| Compound | Symmetry | Case | Method | Remark | Result | experimental value |
|---|---|---|---|---|---|---|
| triclinic KH₃As₄O₁₂ | No. 1 | - | r²SCAN | - | mean atomic volume 12.1 Å3/atom | - |
| rhombohedral Zn₂FeAl₃O₈ | No. 166 | - | r2SCAN+U | - | distance to the convex hull 10 meV/atom; D_calc 4.81 g/cm³ | - |
| monoclinic BiGa₂AlSe₆ | No. 15 | - | r2SCAN+rVV10 | - | dE_g/dP -97.6 meV/GPa; theoretical band gap volume deformation potential 1.67 eV; theoretical direct-gap volume deformation potential aV 1.11 eV; hydrostatic bulk modulus 17.1 GPa | - |
| triclinic C₁₂H₉BBr₆MoN₄O₂ | No. 2 | - | r2SCAN+rVV10 | - | dNN(C–H) 1.08 Å; dNN(C–O) 1.16 Å; dNN(B–H) 1.19 Å; dNN(C–N) 1.33 Å; shortest C–C bond length 1.39 Å; dNN(C–Br) 1.85 Å | - |
| SrLaIr4Ge4 | P4/mmm | 193Ir Mössbauer spectrum | r²SCAN | - | δ(Ir) relative to metallic Ir -0.69 mm/s | - |
| monoclinic KAgFeBr₅ | No. 15 | - | r2SCAN+U+rVV10 | - | electron DOS effective mass 10 m0; 300 K effective density of conduction-band states NC 8.1e+20 cm^-3; ΔE to next CB (same spin) 0.00 eV; hole eff. mass 2.6 m0; hole DOS effective mass 5.1 m0; effective density of states for holes at T = 300 K 2.9e+20 cm^-3 | - |
| TeF4 | C2/c | - | r2SCAN+rVV10 | - | mean atomic volume 15.8 Å3/atom | TeF4 (P212121): volume = 16.07 Å³/atom (diffraction) |
| Sc6NiBi2 | P-62m | - | r²SCAN | - | d(log moment)/d(log volume) 0.46; hydrostatic bulk modulus 72.3 GPa | - |
| orthorhombic Au₃Zn₁₃ | No. 38 | - | r²SCAN | - | N_5d(EF) of Au in states/(eV·Au atom) 0.077; N_3d(EF) of Zn in states/(eV·Zn atom) 0.010 | - |
| monoclinic LaY₅P₆ | No. 12 | - | r²SCAN | metallic, and in good metals electrons carry most of the heat | Pugh ratio (K/G) 1.45; longitudinal acoustic velocity 6.10 km s⁻¹; speed of sound (transverse waves) 3.66 km s⁻¹; mean sound velocity vm 4.05 km s⁻¹; T_Debye 419 K; κ_min 0.90 W/m·K | - |
| monoclinic Fe₂VSe₃ | No. 11 | - | r²SCAN | - | average spin moment per V atom including induced moments 1.9 μB | - |
| tetragonal ScPt₂Si₂ | No. 129 | - | r²SCAN | - | unscreened intraband plasma energy 4.04 eV; minimum principal-axis bare plasma energy ħω_p,min 3.86 eV; lowest plasmon energy 19.51 eV; solar absorptivity of the opaque material 48 %; VLT (10 nm film) 29 %; width of the photon-energy range with hyperbolic dispersion 0.00 eV | - |
| Ba2LuWO6 | R-3m | - | r2SCAN+U | - | energy separation to the next valence band of the same spin 2.46 eV | - |
| cubic Pd₂AgBi | No. 225 | - | r²SCAN | - | imaginary part of the interband dielectric function at 3 eV 19; imaginary part of the interband dielectric function at 5 eV 6.7 | - |
| tetragonal Sr₈Pd₅Pt | No. 82 | - | r²SCAN | - | mean atomic volume 29.1 Å3/atom | - |
| rhombohedral Ba₃Ga(BO₃)₃ | No. 148 | - | r²SCAN | - | Vzz(Ba) -11.5 ×10²¹ V/m²; EFG asymmetry (Ba) 0.41; Ba quadrupolar coupling constant CQ (absolute value) 65.5 MHz; frequency of the uppermost Ba NQR line 33.6 MHz; Vzz(B) 2.72 ×10²¹ V/m²; EFG asymmetry (B) 0.13 | - |
| Y4CSe3 | I4/mmm | - | r²SCAN | - | Vzz(C) -2.47 ×10²¹ V/m²; EFG asymmetry (C) 0.00 | - |
| tetragonal RbCaFe₄As₄ | No. 123 | - | r²SCAN | - | Fermi-level density of states 0.56 per eV per atom | - |
| tetragonal ThTiO₄ | No. 141 | - | HSE | - | theoretical band gap 5.50 eV | - |
| tetragonal ordered Ga₀.₇₅Al₀.₂₅P | No. 121 | - | r²SCAN | - | elastic constant C11 141 GPa; elastic constant C12 62.4 GPa; elastic constant C13 62.4 GPa; elastic constant C33 141 GPa; elastic constant C44 71.2 GPa; elastic constant C66 71.2 GPa | - |
| NpSnCl6 | R-3 | - | r2SCAN+rVV10 | - | electron effective mass in the ab plane 5.3 m0; me*[001] 4.4 m0 | - |
| tetragonal Hf₂MnPd₉ | No. 123 | - | r²SCAN | - | Mn quadrupolar coupling constant CQ (absolute value) 3.86 MHz; frequency of the uppermost Mn NQR line 1.16 MHz | - |
| CsNaHg2Br6 | R-3 | - | r2SCAN+rVV10 | - | theoretical smallest direct band-gap energy Eg,dir 2.61 eV; theoretical band gap with SOC 2.48 eV | - |
| CsV5Se8 | C2/m | - | r²SCAN | - | d(log moment)/d(log volume) 0.27; hydrostatic bulk modulus 52.4 GPa | - |
| orthorhombic BaIn₄Ga | No. 63 | - | r²SCAN | - | unscreened intraband plasma energy 4.60 eV; minimum principal-axis bare plasma energy ħω_p,min 4.14 eV; lowest plasmon energy 10.71 eV; localized surface plasmon resonance quality factor −ε1/ε2 at 633 nm 0.75; solar absorptivity of the opaque material 26 %; VLT (10 nm film) 20 % | - |
| trigonal La₃SbTe₂ | No. 164 | - | r2SCAN+rVV10 | - | mean atomic volume 34.1 Å3/atom | - |
| NaRhF4 | P21/c | - | r2SCAN with spin–orbit coupling | - | valence-band spin splitting 0.00 meV; valence-band spin-splitting coefficient α 0.00 eV Å; CB spin splitting 0.00 meV; k-linear conduction-band spin-splitting coefficient 0.00 eV Å | - |
| Ba2Ir2Sn | C2/c | - | r²SCAN | - | elastic constant C11 112 GPa; elastic constant C12 49.2 GPa; elastic constant C13 57.7 GPa; elastic constant C22 81.9 GPa; elastic constant C23 50.0 GPa; elastic constant C33 111 GPa | - |
| orthorhombic YAg₇Zn₅ | No. 44 | - | r²SCAN | - | imaginary part of the interband dielectric function at 0.5 eV 117; imaginary part of the interband dielectric function at 0.75 eV 76; imaginary part of the interband dielectric function at 1 eV 58; imaginary part of the interband dielectric function at 1.25 eV 33; imaginary part of the interband dielectric function at 1.5 eV 20; imaginary part of the interband dielectric function at 2 eV 12 | - |
| NaTlReF6 | P-31c | - | r²SCAN | - | net magnetization 0.00 μB/atom | - |
| hexagonal Co₃TeO₈ | No. 186 | - | r2SCAN+U | - | magnetic ordering (Curie) temperature 67 K; MFA critical temperature Tc 102 K; Curie-Weiss temperature θCW 102 K; magnon bandwidth 79 meV; magnon stiffness 170 meV Å²; micromagnetic exchange stiffness 0.56 pJ/m | - |
| tetragonal SrAgGa₂Al | No. 119 | - | r²SCAN | - | average net Bader charge per Sr atom 1.36 e; average net Bader charge per Ag atom -0.60 e; average net Bader charge per Ga atom -0.86 e; average net Bader charge per Al atom 0.96 e | - |